Computed values

r2SCAN gives tetragonal InZnLu₂ (I4/mmm) a volume of 22.8 Å³/atom.
optPBE-vdW gives monoclinic SnPb₂CaTe₄ (P2/m) a volume of 34.8 Å³/atom.
r2SCAN-L predicts that cubic Sr₆Si₂N (Fm3̄m) has a volume of 30.2 Å³/atom.
optB88-vdW gives monoclinic Sr₄GeSeI₂ (P2/m) a volume of 36.9 Å³/atom.
HSE12s gives V2Pd (P4/nmm) (at 2 GPa) a volume of 13.4 Å³/atom.
PBEsol predicts that tetragonal HgCu₂SiSe₄ (I4̄2m) (-1.5% biaxial strain in the (001) plane) has a volume of 21.8 Å³/atom.
GFN1-xTB (tight binding) predicts that tetragonal AlPd₈ (I4/mmm) has a volume of 15.4 Å³/atom.
r2SCAN predicts that rhombohedral CuSiBiS (R3m) has a volume of 23.2 Å³/atom.
r2SCAN predicts that orthorhombic Rh₄Nb₃TaLa₂ (C222) has a volume of 21.1 Å³/atom.
rVV10 gives trigonal NbZrHfTe₆ (P3m1) a volume of 30.0 Å³/atom.
rVV10 predicts that monoclinic CdAuI₃ (C2/m) has a volume of 35.7 Å³/atom.
BEEF-vdW gives AgInAl3 (I4mm) a volume of 20.3 Å³/atom.
HSE06 gives tetragonal V₂LuYO₈ (I4̄m2) a volume of 13.0 Å³/atom.
N12 predicts that triclinic BiSb₃Nb₄O₁₆ (P1) (remark: doubtful: the cell isn't fully relaxed) has a volume of 13.7 Å³/atom.
PBEsol gives triclinic Rb₂SeSO₅ (P1) a volume of 20.9 Å³/atom.
HSE12s gives monoclinic BiCd₃ClI₂ (Pm) a volume of 40.7 Å³/atom.
OFR2 gives tetragonal CuAgCoTi (P4mm) a volume of 13.5 Å³/atom.
vdW-DF-cx predicts that GaAlSb2 (R3m) has a volume of 30.0 Å³/atom.
HSE06 gives monoclinic Pb₃S₂Se (C2/c) a volume of 27.5 Å³/atom.
PET-OMat-S (machine-learned potential) predicts that monoclinic Cu₄ScY (C2/m) has a volume of 16.5 Å³/atom.
In the lab, SeOF2 (Pca21) shows a volume of 16.44 Å³/atom (diffraction). LDA gives monoclinic seleninyl fluoride (SeOF₂) (P2₁/m) a volume of 14.2 Å³/atom.
r2SCAN gives trigonal ScAcTeO₆ (P312) (+1% uniaxial strain along [0001]) a volume of 14.8 Å³/atom.
HSEsol predicts that tetragonal GaAuS₂ (I4̄2d) has a volume of 20.5 Å³/atom.
MACE-MPA-0 (machine-learned potential) predicts that orthorhombic Ru₂ZnMo₃V₆ (Immm) has a volume of 14.0 Å³/atom.